Simulation summary

FeCrCl4 in P2_12_12, No. 18 / r2SCAN+U+rVV10 / formation enthalpy -1.26 eV/atom
NiVO3 in Cmcm / r2SCAN / formation enthalpy -2.00 eV/atom
Ca2Ir2Si in C2/c, No. 15 / r2SCAN / formation enthalpy -0.81 eV/atom
NaFe2F6 in Pc, No. 7 / r2SCAN+U / formation enthalpy -2.69 eV/atom
GdTaWB6 in P6mm, No. 183 / PBE / formation enthalpy -0.51 eV/atom
Li2Mn3Te4 in I-42m, No. 121 / r2SCAN+rVV10 / formation enthalpy -0.69 eV/atom
NaMnCr2O6 in C2/c, No. 15 / PBE / formation enthalpy -1.81 eV/atom
BaZrSe3 in Pnma, No. 62 / r2SCAN+rVV10 / formation enthalpy -1.94 eV/atom
KSc2InS4 in P2/m, No. 10 / HSEsol / formation enthalpy -1.73 eV/atom
BaTe2O6 in Cmcm, No. 63 / r2SCAN / formation enthalpy -1.68 eV/atom
Y5Mg3 in Im-3m, No. 229 / PBE / formation enthalpy -0.01 eV/atom
HfFe2Be in I4/mmm, No. 139 / r2SCAN / formation enthalpy 0.18 eV/atom
Al2O2ClF in Pmmn, No. 59 / r2SCAN+rVV10 / formation enthalpy -3.08 eV/atom
Ag3SbS4 in I-42m, No. 121 / r2SCAN+rVV10 / formation enthalpy -0.15 eV/atom
SrO in Cm, No. 8 / r2SCAN / formation enthalpy -2.83 eV/atom [lab value: SrO (Fm-3m): formation enthalpy = -592 kJ/mol (298 K, Kubaschewski thermochemical tables)]
Cs2BaW2O8 in R-3m, No. 166 / r2SCAN / formation enthalpy -2.60 eV/atom
LaBC2N2 in R-3m, No. 166 / r2SCAN / formation enthalpy -0.24 eV/atom
NaVSe2 in R-3m, No. 166 / r2SCAN+rVV10 / formation enthalpy -1.15 eV/atom
C4N4S in Cm, No. 8 / r2SCAN+D4 / formation enthalpy 0.49 eV/atom
RbPbBrCl2 in P4/mbm, No. 127 / r2SCAN+rVV10 / formation enthalpy -1.66 eV/atom
RbCdBr3 in Pm-3m, No. 221 / r2SCAN+rVV10 / formation enthalpy -1.41 eV/atom [lab value: RbCdBr3 (Pnma): formation enthalpy = -727 kJ/mol (by solution calorimetry)]
Mn2Rh in I4/mmm / r2SCAN / formation enthalpy -0.37 eV/atom
Dy4Te3S4 in C2/m, No. 12 / r2SCAN / formation enthalpy -1.99 eV/atom
CeCoC2 in Amm2, No. 38 / r2SCAN / formation enthalpy -0.31 eV/atom
Tb2O3 in P-3m1 / r2SCAN / formation enthalpy -3.84 eV/atom [lab value: Tb2O3 (cubic, Ia-3): formation enthalpy = -1865.2 kJ/mol (298 K)]
ScZrTaB6 in Amm2, No. 38 / r2SCAN / formation enthalpy -0.96 eV/atom
BaH3BO4 in P-1, No. 2 / r2SCAN+rVV10 / formation enthalpy -2.03 eV/atom
Li2TaNbO4 in C2, No. 5, without spin polarization / r2SCAN / formation enthalpy -2.34 eV/atom
LaIrPtAl2 in I4mm, No. 107 / PBE / formation enthalpy -0.98 eV/atom
KYb(CO3)2 in R-3, No. 148 / r2SCAN / formation enthalpy -2.19 eV/atom
NaMnFeO4 in P-1, No. 2 / r2SCAN+U / formation enthalpy -1.85 eV/atom
W2Mn3B5 in Amm2 / r2SCAN / formation enthalpy -0.43 eV/atom